Calculated properties

* SrCO$_3$ [R3m, No. 160], +0.75% uniaxial strain along [0001]: PBEsol volume 13 A^3/atom [experiment: unstrained SrCO3 (Pnma): volume 12.76 Å³/atom (diffraction)]
* TiNbGaAl [Pmmm, No. 47], +1% biaxial strain in the (100) plane: vdW-DF3-opt2 volume 16 A^3/atom
* CaAuAs [Amm2, No. 38]: PET-OMAD-S (machine-learned potential) volume 22 A^3/atom
* MgMnSi [P4/nmm, No. 129]: SevenNet-0 (machine-learned potential) (remark: doubtful: it relaxed to a cell whose proportions differ from the given one's by over 8%) volume 15 A^3/atom
* Sb$_2$Se$_2$Te [R3m, No. 160]: optB86b-vdW volume 29 A^3/atom [experiment: volume 28.79 Å³/atom (diffraction)]
* YCdInO$_4$ [R3m, No. 160]: MACE-MPA-0 (machine-learned potential) volume 16 A^3/atom
* RuCuZn$_2$ [P4/mmm, No. 123]: vdW-DF3-opt1 volume 13 A^3/atom
* BaAuNiGa [R3m]: LDA volume 22 A^3/atom
* chalcopyrite CuInTe$_2$, -1% uniaxial strain along [100]: HISS volume 30 A^3/atom [experiment: unstrained CuInTe2 (I-42d): volume 29.33 Å³/atom (diffraction)]
* BeZnIBr$_3$ [P1, No. 1]: HSE06+D3 volume 33 A^3/atom
* SnC [P4$_2$/mnm, No. 136], +0.5% uniaxial strain along [001]: r2SCAN+D3(BJ)-ATM volume 17 A^3/atom
* GeSi3 [Cc], -3% uniaxial strain along [100]: PBEsol volume 18 A^3/atom
* Sc$_2$Se [P6$_3$/mmc, No. 194]: PET-MAD-S 1.6 (machine-learned potential) volume 23 A^3/atom
* Cs$_2$HfCl$_4$Br$_2$ [I4/mmm, No. 139]: r2SCAN0 volume 33 A^3/atom
* Zn$_2$GaAl$_2$ [I4/mmm, No. 139]: PBEsol volume 17 A^3/atom
* Y3Se2SF3 [R32]: r2SCAN volume 18 A^3/atom